Calculations on the Ru-Pt compound RuPt in P-3m1 with DFT (LDA) yield a volume of 14 Å³ per atom.

With DFT (LDA), we obtain for the Pt-Al compound Pt2Al3 in P-3m1 a volume of 16 Å³ per atom.

With HSE06+D3, we obtain for BFCl2 in Cmcm a volume of 25 Å³ per atom.

With PBEsol0, we obtain for RaSrPd2O6 (radium strontium palladium oxide) in P3m1 a volume of 15 Å³ per atom.

With PET-MAD-S 1.6+D3(BJ) (machine-learned potential), we obtain for ordered Sc0.5Al0.5N in P-4m2 a volume of 12 Å³ per atom.

With MACE-MPA-0+D3(BJ) (machine-learned potential), we obtain for SbTaO4 in I4_1/a a volume of 13 Å³ per atom. Experiment gives SbTaO4 (Pnna) a volume of 13.37 Å³/atom (diffraction).

Calculations on 1T-tantalum diselenide (uniaxial strain ε = -1% along [1-100]) with DFT (LDA) yield a volume of 20 Å³ per atom. In experiments on unstrained TaSe2 (P63/mmc), the volume is 21.58 Å³/atom (diffraction).

Calculations on the Fe-Co-Pt-Ni compound FeCo2Pt6Ni3 in C2/m with DFT-r2SCAN yield a volume of 13 Å³ per atom.

Calculations on strontium hexafluorogermanate in Fm-3m (-1.2% equibiaxial strain in (111)) with rev-vdW-DF2 yield a volume of 19 Å³ per atom.

Calculations on the Zn-Al-Ga compound Zn9Al2Ga in P-1 with HISS yield a volume of 16 Å³ per atom.

Calculations on NaCd2GaO4 in I-42m with DFT-PBEsol yield a volume of 15 Å³ per atom.

Calculations on the Ni-Rh-Ga compound NiRh2Ga3 in P4/mmm with BLYP yield a volume of 14 Å³ per atom.